HSE06 predicts that SrCaIn2Al2TeSe7 [P1] has a computed energy band gap of 2.16 eV.
HSE06 gives LaNiCuSi2(100) [I-4m2] (4.1 Å thick film) a computed energy band gap of 0.00 eV.
HSE06 gives CaPb [P4/mmm] a computed energy band gap of 0.00 eV.
HSE06+D3 gives Zr4SO3H4Br4 [R3m] a computed energy band gap of 3.93 eV.
vdW-DF3-opt2 gives a sheet of MgZnBi [C2/m] (1 layer) a computed energy band gap of 0.00 eV.
HSE06 predicts that the (001) surface of Cu2In [Cmcm] (8.5 Å film) has a computed energy band gap of 0.00 eV.
r²SCAN gives TaCo2B4 [Immm] a computed energy band gap of 0.00 eV.
HSE06 predicts that Ag4In2SbAsSe8 [Cm] has a computed energy band gap of 1.79 eV.
HSE03 predicts that Y2NiF8(110) [C2/m] (11.0 Å thick film) has a computed energy band gap of 5.89 eV.
HSE06 predicts that the (110) surface of Ta4MoCr [P4/mmm] (11.2 Å film) has a computed energy band gap of 0.00 eV.
r²SCAN gives Ba2GeO2S2(010) [P21/m] (12.2 Å thick film) a computed energy band gap of 3.57 eV.
PBEsol predicts that ScPtIn2 [I4/mmm] has a computed energy band gap of 0.00 eV.
HSE06 gives SrTaF7(010) [P21/m] (10.8 Å thick film) a computed energy band gap of 7.47 eV.
HSE06 gives the (001) surface of Ca2AgN [Cmcm] (9.8 Å film) a computed energy band gap of 0.00 eV.
HSE06 gives Sc2AsTe(11-20) [P63/mmc] (7.8 Å thick film) a computed energy band gap of 0.00 eV.
LAK gives Cs2PdSb2 [Cmcm] a computed energy band gap of 1.03 eV.
PBEsol predicts that Ti2PdSiGe [Pmc21] has a computed energy band gap of 0.00 eV.
LDA gives iridium monoboride(100) [Cmcm] (10.1 Å thick film) a computed energy band gap of 0.00 eV.
HSE03 predicts that VHfTaC3(110) [I4mm] (4.4 Å thick film) has a computed energy band gap of 0.00 eV.
PBEsol predicts that Ti2NbGe2 [P4/mbm] has a computed energy band gap of 0.00 eV.
mBEEF gives CuNb2Sb3 [P-4m2] a computed energy band gap of 0.00 eV.
HSE06 predicts that the (100) surface of YCu4Zn2 [I4/mmm] (9.5 Å film) has a computed energy band gap of 0.00 eV.
PBEsol gives yttrium phosphate [P6222] a computed energy band gap of 4.79 eV. When YPO4 (I41/amd) is measured, the optical gap is 8.55 eV (powder, 7 K, exciton peak in VUV luminescence excitation spectrum).
LDA predicts that Zr4TiIn3(100) [I4/mmm] (10.8 Å thick film) has a computed energy band gap of 0.00 eV.
HSE06 gives Ru3Rh2CoAl6(001) [Immm] (12.5 Å thick film) a computed energy band gap of 0.00 eV.
PBEsol predicts that TiIrSi [Pnma] has a computed energy band gap of 0.00 eV.
LDA gives B1 sodium chloride a computed energy band gap of 4.99 eV. Experiment gives NaCl (Fm-3m) a band gap of 8.75 eV (rock salt, mostly low-temperature values).
PBEsol+U gives NbVO5(010) [P21/m] (9.2 Å thick film) a computed energy band gap of 1.84 eV.
LDA gives Zr3Pt2NiAl3 [P-62m] a computed energy band gap of 0.00 eV.
r²SCAN gives MoN [Pm-3m] a computed energy band gap of 0.00 eV. In the lab, MoN (hexagonal, ordered, P63mc) shows a band gap of 0 eV (a metal, no gap).
r2SCAN+SOC predicts that Ti3WAl2C2(11-20) [P3m1] (6.0 Å thick film) has a computed energy band gap of 0.00 eV.
HSE06 predicts that a film with its surfaces parallel to the (100) planes of TiNb2Ga2 (film thickness ~14 Å, plane indexed on the ordered lattice, Ge replacing the outermost Ga atoms) has a computed energy band gap of 0.00 eV.